Calculated properties

We ran rev-vdW-DF2 on GeSb₂S₄ [R3m] (+3% axial strain in the [112̄0] direction) and found that its unit cell dimension a is 3.866 Å, its lattice parameter c is 37.31 Å, its crystal density is 4.500 g/cm3, its ⟨dNN⟩ is 2.647 Å, its minimum first-shell distance around S is 2.500 Å and its distance from S to its farthest first-shell neighbor is 2.926 Å.
When In₃ScO₆ [R3] ((0001) plane strained biaxially by -1%) is calculated with GGA-PBE, the unit cell dimension a is 5.468 Å, the lattice parameter c is 14.86 Å, the crystal density is 6.285 g/cm3, the ⟨dNN⟩ is 2.117 Å, the minimum first-shell distance around Sc is 2.079 Å and the distance from Sc to its farthest first-shell neighbor is 2.210 Å.
We ran GGA-PBEsol on Ti₁₀Ge₅Si [Amm2] ((100) plane strained biaxially by +2%) and found that its unit cell dimension a is 5.100 Å, its b is 13.20 Å, its lattice parameter c is 7.639 Å, its crystal density is 5.616 g/cm3, its ⟨dNN⟩ is 2.586 Å and its minimum first-shell distance around Ti is 2.539 Å.
Experimentally, LaSe (NaCl type (B1), Fm-3m) at ambient pressure has a = 6.067 Å (powder, synchrotron x-ray diffraction). When rocksalt LaSe [Fm3̄m] (at 6 GPa) is calculated with GGA-PBE, the unit cell dimension a is 5.957 Å, the crystal density is 6.846 g/cm3, the ⟨dNN⟩ is 2.978 Å, the minimum first-shell distance around La is 2.978 Å, the distance from La to its farthest first-shell neighbor is 2.978 Å and the volume strain εV is -7.064 %.
We ran GGA-PBEsol on SnGeSi₂O₈ [Immm] and found that its unit cell dimension a is 5.751 Å, its b is 6.153 Å, its lattice parameter c is 6.313 Å, its crystal density is 5.583 g/cm3 and its ⟨dNN⟩ is 1.826 Å.
When AgCuMnF₆ [P4₂nm] is calculated with PBE+U, the unit cell dimension a is 4.932 Å and the lattice parameter c is 9.931 Å.
When InGaAl2Se6 [R3] is calculated with GGA-PBEsol, the unit cell dimension a is 6.541 Å, the lattice parameter c is 17.61 Å, the crystal density is 5.439 g/cm3, the ⟨dNN⟩ is 2.544 Å, the minimum first-shell distance around Se is 2.527 Å and the distance from Se to its farthest first-shell neighbor is 2.820 Å.
When Cu₃In₂AlO₆ [C2/m] (-1% axial strain in the [100] direction) is calculated with GGA-PBEsol, the unit cell dimension a is 11.46 Å, the b is 3.147 Å, the lattice parameter c is 9.465 Å, the crystal density is 6.061 g/cm3, the ⟨dNN⟩ is 1.886 Å and the minimum first-shell distance around O is 1.799 Å.